crystal & symmetry & case & experiment & functional & remark & result \\
\hline
Zn$_{2}$Pt$_{2}$Sm & P4/mmm & - & - & optPBE-vdW & - & average volume per atom 19.9 Å³ per atom \\
MnCoPd$_{2}$Ni$_{2}$ & P2/m, monoclinic & +1.5% axial strain along [010] at fixed cross-section & - & HISS & doubtful: it relaxed to a cell whose proportions differ from the given one's by over 8% & total magnetic moment per atom 1.54 μB per atom \\
SnPtS$_{4}$ & P3m1, trigonal & - & - & rev-vdW-DF2 & - & CBM effective mass 0.54 m_0 \\
FeAg3F7 & Cmmm & - & - & r²SCAN & - & average volume per atom 14.0 Å³ per atom \\
Mg2V2O7 & P-1 & -1% uniaxial strain along [010] & - & HSE & - & maximum distance from V to its first-shell neighbors 1.803 Å; average transverse strain 0.158 % \\
PtLi$_{8}$ & I4/mmm, tetragonal & - & - & LDA & doubtful: it includes the strain energy of another functional's geometry & enthalpy of formation -0.17 eV per atom \\
CrRu$_{2}$ZnHg & Pmmn, orthorhombic & - & - & GGA-PBEsol & without LO-TO splitting & maximum zone-center phonon frequency (no LO-TO splitting) 314 cm-1 \\
WNi$_{5}$Al$_{4}$ & P4/mmm, tetragonal & -1.5% (001) biaxial strain & - & r²SCAN & - & average volume per atom 11.8 Å³ per atom \\
palmierite-type barium orthovanadate & - & - & optical gap = 4.0 eV (rhombohedral, fundamental absorption boundary, optical absorption) & HSE & - & theoretical minimum direct energy gap 5.622 eV; hole conductivity effective mass (directional harmonic mean) 2.207 m_0 \\
C$_{6}$H$_{12}$Se$_{2}$ & P-1, triclinic & at 1.5 GPa & - & HSE06+D3 & - & average volume per atom 9.5 Å³ per atom \\
FePd$_{2}$Co$_{2}$Pt$_{4}$ & Cm, monoclinic & - & - & PET-OMat-S (machine-learned potential) & - & bulk modulus K 145 GPa \\
hemusite (Cu$_{6}$SnMoS$_{8}$) & - & at 8 GPa & Cu6SnMoS8 (hemusite) at ambient pressure: density = 4.469 g/cm³ (calculated from X-ray cell) & HSE & - & a 10.49 Å; density 4.900 g/cm³; mean nearest-neighbor separation 2.242 Å; minimum first-shell coordination distance d$_{min}$ of S 2.234 Å; maximum distance from S to its first-shell neighbors 2.362 Å; change in cell volume -10.23 % \\
In2B2PSb3 & P-4m2 & - & - & GGA-PBEsol & - & lowest ω$_{opt}$(Γ) (< 0 if imaginary) 19.45 cm-1 \\
SrPbMgH$_{6}$ & P3m1, trigonal & - & - & GGA-PBEsol & - & low-frequency dielectric constant 50.8 \\
plutonium (Pu) & Fddd, orthorhombic & +3.6% (010) biaxial strain & unstrained Pu (P21/m): volume = 20.03 Å³/atom (diffraction) & MACE-MPA-0 (machine-learned potential) & - & average volume per atom 18.0 Å³ per atom \\
HfTi$_{2}$Fe$_{3}$Rh$_{3}$Ga$_{3}$ & Imm2, orthorhombic & - & - & GGA-PBEsol & - & average volume per atom 13.3 Å³ per atom \\